La2NiRuO6 (P21/c): theory against experiment

Volume. Calculations give 12.64 Å³/atom with MACE-MPA-0 (machine-learned potential), 12.57 Å³/atom with PBE+U, 12.26 Å³/atom with DFT (r2SCAN), 12.02 Å³/atom with DFT-PBEsol, 12.29 Å³/atom with hybrid DFT (HSE06), 12.21 Å³/atom with r2SCANh and 12.32 Å³/atom with r2SCAN+U. Experiment gives 12.28 Å³/atom (diffraction) and 12.25 Å³/atom (diffraction).